First-principles data

[r²SCAN+rVV10] Cs2Se3 (Cmc2_1, #36): volume = 37 A^3/atom [measured: volume = 37.86 Å³/atom (diffraction)]
[r2SCAN meta-GGA] ZrTaN2 (P6_3/mmc, #194): volume = 11 A^3/atom
[r2SCAN meta-GGA] TlGaF6 (R-3, #148): volume = 13 A^3/atom
[DFT (PBE)] LiCuMoO4 (I-4, #82): volume = 14 A^3/atom
[r²SCAN+rVV10] Ca2MnI6 (R-3): volume = 38 A^3/atom
[r2SCAN meta-GGA] Tm2In (Cmmm, #65): volume = 27 A^3/atom [measured: Tm2In (P63/mmc): volume = 26.58 Å³/atom (diffraction)]
[r2SCAN meta-GGA] KAg3S2 (C2/m, #12): volume = 22 A^3/atom
[HSEsol] CsAu3S2 (P-3m1, #164): volume = 29 A^3/atom [measured: volume = 28.11 Å³/atom (diffraction)]
[HSEsol] LiCuZnTe2 (P-4m2, #115): volume = 23 A^3/atom
[r2SCAN meta-GGA] chalcopyrite BeSnAs2: volume = 22 A^3/atom
[r2SCAN meta-GGA] YbCuAs (P6_3/mmc, #194): volume = 19 A^3/atom
[r2SCAN meta-GGA] CdHfO3 (R32): volume = 13 A^3/atom